DFT results

Bi2Hg3 (Pn-3m) / DFT (LDA) / atomic volume 32.4 Å3/atom
TaNb2Ru9 (P4/mmm) / PET-MAD-S 1.6 (machine-learned potential) / single-crystal elastic constant C44 148.2 GPa
Ni2LuSi2 (I4/mmm) / DFT (PBEsol) / atomic volume 14.1 Å3/atom
CsCl-type HgCa / DFT (PBE) / length of lattice vector a 3.801 angstrom / density 7.280 g/cm^3 / mean NN distance 3.291 angstrom [expt.: a = 3.75 Å (cubic)]
Mg5Zn2O7 (R-3m), -1.5% uniaxial strain along [11-20] / DFT (PBEsol) / electron band mass 0.33 m_0
Ta3Co3C (Fd-3m) / DFT (PBE) / total magnetic moment per atom 0.18 Bohr magnetons per atom
Hf2CN (R-3m), +2% biaxial strain in the (11-20) plane / revTPSS / electronic DOS in a window of about ±0.2 eV centered on the Fermi energy 0.231 states/eV per atom / average band velocity magnitude at E_F 8.830 10⁵ m/s
Sc2InLaO6 (R3) / hybrid DFT (HSE06) / computed min. direct gap 4.802 eV
InGaO3 (R-3) / r2SCAN+rVV10 / lowest optical phonon frequency at Γ (imaginary shown as negative) 138.4 cm-1
GeBi3SbTe7 (P3m1) / DFT (r2SCAN) / computed band-gap energy 0.51 eV
HgBr (I4/mmm) / r2SCAN+D3(BJ) / atomic volume 30.4 Å3/atom [expt.: volume 30.00 Å³/atom (diffraction)]
TiTaCN (R3m) / revTPSS / electronic DOS in a window of about ±0.2 eV centered on the Fermi energy 0.321 states/eV per atom / average band velocity magnitude at E_F 6.920 10⁵ m/s
CdGeAs4O2 (P-6m2) / MACE-MPA-0 (machine-learned potential) (remark: doubtful: it relaxed to a cell whose proportions differ from the given one's by over 8%; without LO-TO splitting) / maximum zone-center phonon frequency (no LO-TO splitting) 554 cm-1
Pt2Co3Fe5 (P4/mmm) / DFT (LDA) / density 12.16 g/cm^3 / mean NN distance 2.441 angstrom / length of lattice vector a 2.669 angstrom / length of lattice vector c 16.22 angstrom / mean Pt-site bond distance (CN = 14) 2.748 angstrom
ordered W0.5Mo0.5PCl (P-6m2), pressure: 1.5 GPa / PBE+D3(BJ) / atomic volume 16.4 Å3/atom
tetragonal TiPbO3 (P4mm), (001)-plane biaxial strain: +0.8% / DFT (PBEsol) / length of lattice vector a 3.906 angstrom / length of lattice vector c 4.108 angstrom / density 8.029 g/cm^3 / mean NN distance 2.008 angstrom / shortest Pb–neighbor distance in the first coordination shell 2.521 angstrom / longest Pb bond length in the first coordination shell 2.795 angstrom [expt.: unstrained TiPbO3 (P4mm): density 7.96 g/cm³; unstrained TiPbO3 (P4mm): a = 3.9, c = 4.151 Å (diffraction)]
InZn (P-6m2), same cell size and shape as CdIn / PBEsol+SOC / electronic DOS in a window of about ±0.2 eV centered on the Fermi energy 0.488 states/eV per atom / average band velocity magnitude at E_F 11.58 10⁵ m/s
PbSn (Pmma) / DFT (PBEsol) / electronic DOS in a window of about ±0.2 eV centered on the Fermi energy 0.187 states/eV per atom / average band velocity magnitude at E_F 6.511 10⁵ m/s
ordered W0.5Mo0.5 (Cmmm), uniaxially strained by +1.5% along [001], zero transverse strain / EAM (force field) (remark: without LO-TO splitting) / maximum zone-center phonon frequency (no LO-TO splitting) 256 cm-1
ordered GeSe0.75Te0.25 (Pm), (001)-plane biaxial strain: -1% / vdW-DF-cx / computed min. direct gap 0.675 eV
TaLuO4 (R-3m) / PBE0@PBE / computed min. direct gap 5.629 eV
chalcopyrite GaCuSe2 / PBE0 / computed band-gap energy 2.03 eV [expt.: band gap 1.68 eV (chalcopyrite, 300 K)]
Zn3FeKF9 (P-6c2) / PBE+U / total magnetic moment per atom 0.29 Bohr magnetons per atom
TlCsCl3 (Fm-3m) / hybrid DFT (HSE06) / computed min. direct gap 2.330 eV
SnZrPb2O6 (Pmm2) / DFT (PBEsol) / electron band mass 0.34 m_0
VZrS4, nanosheet / r2SCAN+rVV10 / WF 6.22 eV
ordered In0.4Ga0.4Al0.2N (C2221), uniaxial [010] strain of -0.5% / GFN1-xTB (tight binding) / atomic volume 14.3 Å3/atom
NbNa3Se4 (I-43m) / DFT (PBE) / lowest optical phonon frequency at Γ (imaginary shown as negative) 59.07 cm-1 / birefringence (n_e − n_o) 0.000
Zr5CN4 (C2/m), (001)-plane biaxial strain: +2% / MACE-MPA-0 (machine-learned potential) / total energy per atom referenced to zero strain 15.00 meV/atom / average in-plane stress (σ_xx + σ_yy)/2 (tensile > 0) 9.380 GPa
ordered NiGe0.25Si0.75 (Pm) / PET-OMat-S (machine-learned potential) (remark: without LO-TO splitting) / maximum zone-center phonon frequency (no LO-TO splitting) 393 cm-1
S (P3121), +1.5% biaxial strain in the (0001) plane / HSE06@PBE / computed min. direct gap 3.247 eV
SnAuCu2 (Fm-3m) / DFT (PBEsol) / electronic DOS in a window of about ±0.2 eV centered on the Fermi energy 0.258 states/eV per atom / average band velocity magnitude at E_F 11.01 10⁵ m/s